DFT results

K, (110) thin film, ≈11-Å-thick layer / PBEsol+D3 / electronic density of states near the Fermi level (within about 0.2 eV) 0.889 states/eV per atom
chi-WCo3, (0001) surface plane, film thickness 6.1 Å / DFT (PBEsol) / electronic density of states near the Fermi level (within about 0.2 eV) 1.020 states/eV per atom / spin polarization around the Fermi energy -52.20 % / maximum atom-resolved spin moment 0.739 μB
CGeSi4 in Imm2, #44, (100) surface plane, film thickness 7.2 Å / DFT-LDA / electronic density of states near the Fermi level (within about 0.2 eV) 0.266 states/eV per atom
CuScAsCl in R3m, #160 / PBE+D3(BJ) / electronic density of states near the Fermi level (within about 0.2 eV) 0.671 states/eV per atom / average electron speed at the Fermi level 2.914 10⁵ m/s / spin polarization around the Fermi energy 17.14 % / maximum atom-resolved spin moment 0.208 μB
TiTaAl4 in Amm2, #38, (010) surface plane, film thickness 9.7 Å / DFT (PBE) / electronic density of states near the Fermi level (within about 0.2 eV) 0.531 states/eV per atom
Fe3Sn in Fm-3m, #225 / DFT (PBEsol) / electronic density of states near the Fermi level (within about 0.2 eV) 0.846 states/eV per atom / average electron speed at the Fermi level 3.336 10⁵ m/s / spin polarization around the Fermi energy -33.00 % / maximum atom-resolved spin moment 2.587 μB; vs measured: Fe3Sn (P63/mmc): ordered moment = 2.2 μB (for Fe, saturation magnetisation)
MnFe3 in C2/m, #12, (010) surface plane, film thickness 6.0 Å / DFT-LDA (remark: doubtful) / electronic density of states near the Fermi level (within about 0.2 eV) 1.756 states/eV per atom
L12 Pt3Zn, (111) surface plane, film thickness 4.5 Å / DFT (PBE) / electronic density of states near the Fermi level (within about 0.2 eV) 1.046 states/eV per atom
Zn2Al3 in Immm, #71, (001) surface plane, film thickness 7.1 Å / DFT (PBEsol) / electronic density of states near the Fermi level (within about 0.2 eV) 0.485 states/eV per atom
ordered W0.5Mo0.5Si2, (100) thin film, ~8 Å thick ({001} of the parent tetragonal lattice), outermost Si replaced by Al / DFT (PBE) / electronic density of states near the Fermi level (within about 0.2 eV) 0.776 states/eV per atom
TiNiSi2 in Pmmn, #59, (100) surface plane, film thickness 7.7 Å / DFT-LDA / electronic density of states near the Fermi level (within about 0.2 eV) 0.551 states/eV per atom
MoRu3 in P63/mmc, #194 / r2SCAN meta-GGA / electronic density of states near the Fermi level (within about 0.2 eV) 0.953 states/eV per atom
GaAlPSb in R3m, #160, (11-20) surface plane, film thickness 6.3 Å / DFT (PBEsol) (remark: doubtful) / electronic density of states near the Fermi level (within about 0.2 eV) 0.117 states/eV per atom
YBr in P-3m1, #164, 2D slab, 3-layer slab / DFT-LDA / electronic density of states near the Fermi level (within about 0.2 eV) 1.377 states/eV per atom
Zr3Al in Pm-3m, (111) surface, 5.1 Å film / WC / electronic density of states near the Fermi level (within about 0.2 eV) 1.983 states/eV per atom
HfZr2N3 in I4/mmm, #139, (001) surface plane, film thickness 6.9 Å / r2SCAN meta-GGA / electronic density of states near the Fermi level (within about 0.2 eV) 0.343 states/eV per atom
ScSbSeTe2 in R3m / LDA (VWN) (remark: doubtful) / electronic density of states near the Fermi level (within about 0.2 eV) 0.024 states/eV per atom
FeB-type YNi, (001) surface plane, film thickness 8.1 Å / DFT (PBEsol) / electronic density of states near the Fermi level (within about 0.2 eV) 0.728 states/eV per atom
D022 NbAl3, (100) surface plane, film thickness 3.8 Å / r2SCAN meta-GGA / electronic density of states near the Fermi level (within about 0.2 eV) 0.854 states/eV per atom
FeSb2 in Pnnm, #58, (001) surface plane, film thickness 7.8 Å / DFT (PBE) (remark: doubtful) / electronic density of states near the Fermi level (within about 0.2 eV) 1.065 states/eV per atom
TiTaSi4, (110) thin film, ≈8-Å-thick layer with the outermost Si substituted by Ge, indices in the ordered crystal's lattice basis / r2SCAN meta-GGA / electronic density of states near the Fermi level (within about 0.2 eV) 0.466 states/eV per atom
ordered Hf0.5Zr0.5N in P-6m2, #187, (11-20) surface plane, film thickness 6.2 Å / DFT-LDA / electronic density of states near the Fermi level (within about 0.2 eV) 0.598 states/eV per atom
AgAl3 in C2/m, #12, (001) surface plane, film thickness 14.4 Å / DFT (PBEsol) / electronic density of states near the Fermi level (within about 0.2 eV) 0.347 states/eV per atom
Ta2WMo2 in Fmmm, #69, (010) surface plane, film thickness 6.8 Å / DFT-LDA / electronic density of states near the Fermi level (within about 0.2 eV) 0.993 states/eV per atom